Calculated properties

At the PBE0 level, BC2N (space group P222_1, #17) (-2.4% biaxial strain parallel to (010)) shows a theoretical smallest valence-to-conduction band gap at the same k-point of 4.124 eV. According to DFT (LDA), Pd2TiNiGe2 (space group P-6m2) has a N(E) within ~0.2 eV of E_F of 0.698 states/eV per atom. At the PBE+D3(BJ) level, WSSe (space group P-3m1) (+1% biaxial strain in the (0001) plane) (remark: doubtful: the gap is so narrow that the bands may be inverted) shows a directional harmonic mean hole mass ⟨1/m_h*⟩⁻¹ of 0.839 m0. At the vdW-DF level, Zr4Hf3N7 (space group C2/m, #12) ((001) biaxial strain, ε_∥ = +3%, ε_⊥ = 0) shows a theoretical energy gap of 0.00 eV. According to PET-MAD-S 1.6 (machine-learned potential), SnGe6C (space group P3m1, #156) (uniaxial strain ε = +1% along [0001]) has an E_strained − E_unstrained of 1.081 meV/atom and an applied uniaxial stress (σ > 0 for tension) of 1.576 GPa. At the DFT-PBE level, ZnO (space group P4_2/mnm, #136) (uniaxial strain ε = -1% along [001]) (remark: doubtful) shows an ε_s of 10.2. In the lab, unstrained ZnO (P63mc) shows a static permittivity of 8.8 (298 K). At the rev-vdW-DF2 level, GaN5O14 (space group I-4, #82) (under 3 GPa pressure) shows a mean atomic volume of 10.8 Å3/atom. Measurements on GaN5O14 (C2) at ambient pressure find a volume of 12.78 Å³/atom (173 K, diffraction). At the PBE+D3(BJ) level, TiCl4 (space group P2/c, #13) (at the lattice parameters of HfCl4) shows an ε_s of 6.8. At the DFT-PBEsol level, galena (PbS) (space group Fm-3m) shows a bulk elastic modulus of 60 GPa. When it is measured, the bulk modulus is 52.88 GPa (galena, 298 K). At the DFT-PBEsol level, scotlandite (PbSO3) (uniaxial strain ε = +2% along [001]) shows a mean atomic volume of 14.6 Å3/atom. Experimentally, unstrained PbSO3 (P21/m) has a volume of 14.77 Å³/atom (diffraction). At the CHGNet 0.3.0 (machine-learned potential) level, B1 AlN (remark: without LO-TO splitting) shows a highest optical phonon frequency at Γ of 287 cm^-1. In experiments on AlN (F-43m), the highest zone-centre phonon is 646 cm⁻¹ (film, infrared spectroscopic ellipsometry). At the revPBE+SOC level, a two-dimensional (2D) nanosheet of Zn2PBr (uniaxially strained by -1.5% along a shortest lattice vector) (remark: doubtful) shows an electron affinity χ of 3.70 eV.